{"formula": "C15 NbCr2", "case": "molybdenum incorporated on the niobium sublattice (MoNb), 1/8 substitution", "xc": "PBEsol", "a [Å]": 6.852, "mean dopant-site bond length (CN = 16) [Å]": 2.862, "relative variation of the volume per atom [%]": -0.726}
{"formula": "hexagonal potassium magnesium arsenide KMgAs", "sg": "P6_3mc, #186", "case": "(11-20) surface plane, 4.5 Å slab", "xc": "revTPSS", "remark": "doubtful: it includes the strain energy of another functional's geometry", "specific surface energy [J m-2]": 0.39}
{"formula": "galena (lead sulfide)", "sg": "Fm-3m, #225", "xc": "PET-MAD-S 1.6 (machine-learned potential)", "ΔH_f [eV per atom]": -0.71, "experiment": "formation enthalpy -100.4 kJ/mol (298 K)"}
{"formula": "CsNa2BO3", "sg": "Pmmn", "case": "(100) surface, 8.8 Å film", "xc": "PBE+D3(BJ)", "calculated band-gap energy [eV]": 1.65}
{"formula": "cubic strontium fluoride", "sg": "Fm-3m, #225", "case": "(111) surface plane, 6.8 Å slab", "xc": "HSE06@PBE", "E_vac − E_VBM [eV]": 9.46, "experiment": "SrF2 (Fm-3m): ionisation energy 10.96 eV (printed as work function, Fermi energy plus half the gap)"}
{"formula": "β-silicon nitride", "case": "(0001) surface plane, 7.3 Å slab", "xc": "r2SCAN+rVV10", "calculated lowest direct band-gap energy E_dir [eV]": 2.268, "experiment": "bulk Si3N4 (cubic spinel, Fd-3m): band gap 4.8 eV (powder, soft X-ray absorption and emission spectroscopy)"}
{"formula": "rhombohedral GaBAs2", "sg": "R3m, #160", "case": "(11-20) surface plane, 3.7 Å slab", "xc": "PBE", "electron affinity χ [eV]": 4.09}
{"formula": "orthorhombic gallium aluminum antimonide GaAl4Sb5", "sg": "Imm2, #44", "xc": "r2SCAN", "a [Å]": 4.370, "cell length b [Å]": 21.83, "lattice constant c [Å]": 6.169, "ρ_calc [g/cc]": 4.438, "mean nearest-neighbour distance [Å]": 2.670, "Al–neighbour distance averaged over the 4 closest atoms [Å]": 2.676}
{"formula": "monoclinic intermetallic W3Mo2", "sg": "C2/m, #12", "case": "(110) surface plane, 4.2 Å slab", "xc": "PBEsol", "workfunction [eV]": 4.37}
{"formula": "Zn4TeS3", "sg": "P-43m", "xc": "r2SCAN", "cell volume per atom [A^3/atom]": 21.7}
{"formula": "monoclinic Ta3SbO10", "sg": "Pm, #6", "xc": "HSE06@PBE", "calculated widest gap in the density of states around E_F [eV]": 2.635, "calculated HOMO-LUMO gap [eV]": 2.635}
{"formula": "orthorhombic hafnium tungsten cobalt silicide HfWCo2Si2", "sg": "Pmc2_1, #26", "case": "(010) surface plane, 21.2 Å slab", "xc": "PBE", "specific surface energy [J m-2]": 2.74}